Calculated properties

Ta2GeSi3 (Amm2), (0 1 0)-oriented surface, 9.3-Å-thick slab | DFT (PBEsol) | surface energy σ: 2.29 J/m2
scandium indium nitride (Sc2InN3) (Immm) | r2SCAN+SOC (remark: doubtful: it includes the strain energy of another functional's geometry) | heat of formation: -1.40 eV/atom
Fe5Ni2 (C2/m), (100) surface, 8.2 Å film | DFT (PBEsol) | magnetization M: 2.02 Bohr magnetons per atom
ScCl3 (R-3), neutral Sc vacancy, under +1.5% of biaxial strain in the (0001) plane, 32-atom cell, Cl-rich | PBE+D3(BJ) | formation energy: 2.35 eV
chromium tantalum telluride (CrTaTe4) (Pmn21) | DFT-LDA | density of electronic states g(E) within roughly 0.4 eV on either side of the Fermi level: 0.462 states/eV per atom | spin polarization around the Fermi energy: -19.74 % | largest atomic spin magnetic moment: 2.885 μB
CaCl2-type TiO2 (Pnnm), H substituting for O, under -1.5% of biaxial strain in the (100) plane, 3.12% H | DFT (PBE) (remark: doubtful: the moment doesn't fit the electron count, so bands are partly filled on this k-mesh) | calculated widest gap in the density of states around EF: 1.986 eV | calculated gap between the highest occupied and lowest unoccupied levels: 0.000 eV [experiment: undoped TiO2 (anatase, I41/amd): band gap 3.2 eV]
δ′-Ti2N | DFT (PBEsol) | unit cell dimension a: 4.108 Å | lattice constant c: 8.775 Å | density: 4.922 g/cm^3 | ⟨dNN⟩: 2.031 Å | shortest interatomic distance: 2.031 Å [experiment: a = 4.149, c = 8.786 Å (powder neutron diffraction); Ti2N (P42/mnm): density 4.91 g/cm³ (X-ray density)]
lead tin selenide (PbSnSe2) (P4/nmm) | DFT (PBEsol) | volume: 28.0 A^3/atom